Computed values

* Ba₂Zr₂Se₃Te₃ (P6̄m2, no. 187): MACE-MPA-0 (machine-learned potential) formation energy -1.39 eV atom⁻¹
* rutile SnO2 (P42/mnm), started as rutile: PBEsol atomic volume 12.2 Å3/atom; vs experiment: volume 11.97 Å³/atom (diffraction)
* alpha-PbO (P4/nmm): LDA atomic volume 18.9 Å3/atom; vs experiment: volume 19.68 Å³/atom (77 K, diffraction)
* YSc₂In₃N₆ (P3m1, no. 156): PET-OMAD-S (machine-learned potential) incompressibility 178 GPa
* B₂PN, nanosheet, +1.6% uniaxial strain along the shortest lattice vector, other dimensions fixed: PBEsol ionization potential 5.14 eV
* Hf₂S₃Se (P3m1, no. 156): PBE+D3(BJ) cell parameter a 3.534 Å, length of lattice vector c 12.23 Å, density 6.679 g/cc, average distance from each atom to its closest neighbor 2.575 Å
* MgSnN2 (P3m1): PBE (remark: doubtful) modulus of rigidity (Hill average) 56.87 GPa, E_Hill 146.3 GPa, single-crystal elastic constant C11 204.6 GPa, single-crystal elastic constant C12 86.15 GPa, single-crystal elastic constant C13 63.01 GPa, single-crystal elastic constant C33 194.1 GPa
* LiCuO (Cmme, no. 67): SevenNet-l3i5 (machine-learned potential) atomic volume 12.7 Å3/atom; vs experiment: LiCuO (I4/mmm): volume 11.50 Å³/atom (diffraction)
* hexagonal BaTiO₃: PBEsol modulus of rigidity (Hill average) 81.96 GPa, E_Hill 209.1 GPa, single-crystal elastic constant C11 273.9 GPa, single-crystal elastic constant C12 94.27 GPa, single-crystal elastic constant C13 87.08 GPa; vs experiment: BaTiO3 (P4mm): Young's modulus 110 GPa (ceramic, poled); BaTiO3 (tetragonal, P4mm): shear modulus 67 GPa (293 K, polycrystal average from single-crystal data)
* VTiSi4 (F222): PBEsol electronic density of states near the Fermi level (within about 0.2 eV) 0.330 states/eV per atom
* AlSnTe₂ (P4/mmm, no. 123), with the lattice vectors of InSnTe₂: PBEsol (remark: without LO-TO splitting) maximum zone-center phonon frequency (no LO-TO splitting) 82 cm-1
* HfSiC₂ (P3m1, no. 156), -3% biaxial strain parallel to (0001): PBE (remark: doubtful) mh* (harmonic average over directions) 1.545 mₑ, energy difference ΔE with respect to the unstrained lattice 27.15 meV per atom